spinel Si3N4, +1.8% shear strain between [001] and [110]
functional: OFR2
strain-induced change in total energy: 2.770 meV atom⁻¹
shear stress τ: 6.027 GPa

As2 Ca1 Si1 [I-42d, No. 122]
functional: HSE
remark: without LO-TO splitting
ω_max(Γ): 423 cm^-1

L10 CoPt
functional: MACE-MPA-0 (machine-learned potential)
remark: without LO-TO splitting
ω_max(Γ): 189 cm^-1

B4 Mn1 W1 [Immm, No. 71]
functional: r²SCAN
remark: doubtful: the cell and its end members may not have kept one structure
ΔE_mix vs. P6/mmm MnB2 and P6/mmm WB2: -50.40 meV atom⁻¹

2H-WSe2 [P6_3/mmc, No. 194], -1.5% uniaxial strain along [11-20]
functional: HSEsol
theoretical band gap Eg: 1.44 eV
lab value: unstrained WSe2 (P63/mmc): band gap 1.2 eV (indirect)

In5 Y1 Zn1 [P4/mmm, No. 123]
functional: GGA-PBEsol
bulk modulus B0: 57 GPa

Ir1 O4 Pd1 [Cmmm, No. 65], +1.5% biaxial strain in the (001) plane
functional: BLYP
average DOS within approximately ±0.2 eV of the Fermi level: 0.831 states/eV per atom
highest spin moment of any atom: 0.005 μ_B

Ca2 I1 O6 Tl1 [R3, No. 146]
functional: GGA-PBEsol
theoretical band gap Eg: 2.19 eV

Br2 Cl4 Cs2 Zr1 [C2/m, No. 12]
functional: DFT-LDA
remark: doubtful
electron effective mass m*: 2.12 m_0

B1 BaTe, at 1 GPa
functional: PET-OMAD-S+D3(BJ) (machine-learned potential)
mean atomic volume: 38.9 Å^3/atom
lab value: BaTe (Fm-3m) at ambient pressure: volume 42.62 Å³/atom (diffraction)

Cl6 Li2 Rb1 Y1 [R-3, No. 148]
functional: revM06
theoretical band gap Eg: 8.28 eV

Cd2 Hg1 S2 Te1 [Imm2, No. 44]
functional: HSE
mean atomic volume: 28.5 Å^3/atom

Cs2RhF5 [P4/mmm]
functional: r²SCAN
remark: doubtful
reciprocal of the direction-averaged inverse hole effective mass: 8.886 m_0

B19 MoPt, +0.5% uniaxial strain along [001]
functional: LDA (VWN)
average DOS within approximately ±0.2 eV of the Fermi level: 0.745 states/eV per atom
Fermi-surface average of vF: 3.689 10⁵ m/s

Au2 S3 Si1 [Cc, No. 9]
functional: vdW-DF-C09
ΔEf: -0.30 eV/atom

As8 Cd3 Mg1 [C222, No. 21]
functional: GLLB-SC
reciprocal of the direction-averaged inverse hole effective mass: 0.235 m_0

Ag2HgSiSSe3 [Cm]
functional: DD-RSH-CAM
theoretical minimum direct band gap: 1.429 eV

B3 Ga1 N3 P1 [R3m, No. 160]
functional: r²SCAN
lowest zone-centre optic mode frequency (negative when imaginary): 140.3 cm^-1

Be2 Cd1 Te6 Zn3 [P3m1, No. 156]
functional: GGA-PBEsol
mean atomic volume: 26.9 Å^3/atom

Cu1 La1 O6 Y2 [Pm, No. 6]
functional: r²SCAN
mean atomic volume: 13.4 Å^3/atom

Al2 Mo1 Ru3 [Cmmm, No. 65]
functional: HSE
theoretical band gap Eg: 0.00 eV

Al1 N1 Ti2 [R3m, No. 160]
functional: PBEsol+SOC
average DOS within approximately ±0.2 eV of the Fermi level: 0.473 states/eV per atom
Fermi-surface average of vF: 3.443 10⁵ m/s

β-Ge3N4 [P6_3/m, No. 176]
functional: r²SCAN
lowest zone-centre optic mode frequency (negative when imaginary): 112.3 cm^-1

Ag2 Sn3 Sr1 [P6/mmm, No. 191]
functional: GGA-PBEsol
lowest zone-centre optic mode frequency (negative when imaginary): 12.77 cm^-1

Ba1 Cu4 P2 [R-3m, No. 166]
functional: GGA-PBEsol
remark: without LO-TO splitting
ω_max(Γ): 300 cm^-1

Ge1 Mo1 Si1 [P3_212, No. 153], +0.75% biaxial strain in the (0001) plane
functional: HSE
lattice parameter along the a axis: 4.709 Å
c: 6.622 Å
density ρ: 7.703 g/cc
⟨dNN⟩: 2.587 Å
min. Si–1NN distance: 2.586 Å
first-shell Si bond distance (max.): 2.731 Å

Ba3 P2 Sb2 Sr1 Zn2 [Pm, No. 6], on the lattice of Ba3SrZn2As2Sb2
functional: r²SCAN
theoretical band gap Eg: 0.79 eV

Al8 Mg1 [I4/mmm, No. 139]
functional: PET-OMat-S (machine-learned potential)
mean atomic volume: 17.1 Å^3/atom

Ag1 Rb1 S4 Sc2 [P-6m2, No. 187]
functional: r²SCAN
remark: doubtful: two programs disagree under PBEsol
reciprocal of the direction-averaged inverse hole effective mass: 0.648 m_0

Sc3InS6 [R3]
functional: MS1
reciprocal of the direction-averaged inverse hole effective mass: 0.584 m_0

Sn1 Te1 [P4_2/mmc, No. 131], on the lattice of PtTe
functional: DFT-LDA
Fermi-surface average of vF: 7.752 10⁵ m/s

At3 Ga2 [I4_1/amd, No. 141], +1.5% biaxial strain in the (110) plane
functional: SCAN+rVV10
mean atomic volume: 36.3 Å^3/atom